DFT results

## Hf$_3$Ge$_2$ [No. 127], Ir at the Ge position (IrGe), 1/12 substitution
PBEsol results
electronic density of states near the Fermi level (within about 0.4 eV): 0.687 states/eV per atom

## TaRu$_3$Al$_2$ [No. 123]
MS-PBEl results
electronic density of states near the Fermi level (within about 0.4 eV): 0.390 states/eV per atom

## Ba2IrCu [R3m]
PBEsol results
electronic density of states near the Fermi level (within about 0.4 eV): 0.670 states/eV per atom

## CaMgAgGa [F-43m], Li substituting for Ag, 1 in 8
PBEsol results
electronic density of states near the Fermi level (within about 0.4 eV): 0.447 states/eV per atom

## Sr$_2$Cu$_4$GaSn$_3$ [No. 115], neutral antisite Ga on the Sn sublattice (GaSn) (4-fold site), simulation box of 30 atoms
HSE06 results
electronic density of states near the Fermi level (within about 0.4 eV): 0.361 states/eV per atom

## Ca2Cu3O5 [Cmmm], Ag substituting for Ca, 1 in 8
r2SCAN results
electronic density of states near the Fermi level (within about 0.4 eV): 0.264 states/eV per atom

## Ta$_3$Nb$_2$Au [No. 123], neutral antisite Nb on the Au sublattice (NbAu), simulation box of 24 atoms
PBEsol results
electronic density of states near the Fermi level (within about 0.4 eV): 0.912 states/eV per atom

## Co$_2$NiPt$_3$Si$_6$ [No. 6]
HSE06 results
electronic density of states near the Fermi level (within about 0.4 eV): 0.180 states/eV per atom

## W$_4$MoSi$_{10}$ [No. 12]
r2SCAN results
electronic density of states near the Fermi level (within about 0.4 eV): 0.097 states/eV per atom

## BaZn$_2$GaP [No. 107], neutral missing P atom (VP), simulation box of 25 atoms
OFR2 results
electronic density of states near the Fermi level (within about 0.4 eV): 0.275 states/eV per atom

## Cd$_4$SnS$_4$Se [No. 160]
vdW-DF-cx results
electronic density of states near the Fermi level (within about 0.4 eV): 0.095 states/eV per atom

## Ta$_2$W$_3$C$_5$ [No. 187], Nb at the Ta position (NbTa), 25% Nb-doped
PBEsol results
electronic density of states near the Fermi level (within about 0.4 eV): 0.415 states/eV per atom

## Ga$_5$N$_3$Se$_3$ [No. 25]
PBEsol results
electronic density of states near the Fermi level (within about 0.4 eV): 0.072 states/eV per atom

## Fe3Al [Fm-3m]
v2-sregTM results
electronic density of states near the Fermi level (within about 0.4 eV): 0.931 states/eV per atom
spin polarization P close to the Fermi level: -37.01 %
maximum local spin moment: 2.329 Bohr magnetons
observed: ordered moment = 1.5 μB (for Fe)

## SrAg$_4$Zn [No. 156], Y at the Sr position (YSr), 1/9 substitution
PBEsol results
electronic density of states near the Fermi level (within about 0.4 eV): 0.410 states/eV per atom

## LiTiPtGa [No. 129]
r2SCAN results
electronic density of states near the Fermi level (within about 0.4 eV): 0.412 states/eV per atom

## Ti$_4$As$_3$ [No. 220]
PBEsol results
electronic density of states near the Fermi level (within about 0.4 eV): 0.792 states/eV per atom

## Ti$_{15}$AgC$_{16}$ [No. 229]
BLYP results
electronic density of states near the Fermi level (within about 0.4 eV): 0.208 states/eV per atom

## Y3Ru2In [P4/mmm], Pb substituting for In, 1 in 4
r2SCAN results
electronic density of states near the Fermi level (within about 0.4 eV): 0.480 states/eV per atom

## Hf5Ti2C7 [P-1]
HSE06 results
electronic density of states near the Fermi level (within about 0.4 eV): 0.104 states/eV per atom

## Ca$_3$Cu$_2$O$_4$Cl$_2$ [No. 139]
r2SCAN results
electronic density of states near the Fermi level (within about 0.4 eV): 0.142 states/eV per atom

## AuSbTe$_2$ [No. 65], I at the Te position (ITe), 1/16 substitution
optB88-vdW results
electronic density of states near the Fermi level (within about 0.4 eV): 0.475 states/eV per atom

## Mg$_4$Sn$_3$ [No. 71], neutral antisite Sn on the Mg sublattice (SnMg) (next to 7 Mg and 5 Sn), simulation box of 35 atoms
PBEsol results
electronic density of states near the Fermi level (within about 0.4 eV): 0.421 states/eV per atom

## Nb2Ni2GeSi [P4mm], neutral Si-on-Ge antisite, 24-atom cell
SCAN+rVV10 results
electronic density of states near the Fermi level (within about 0.4 eV): 0.672 states/eV per atom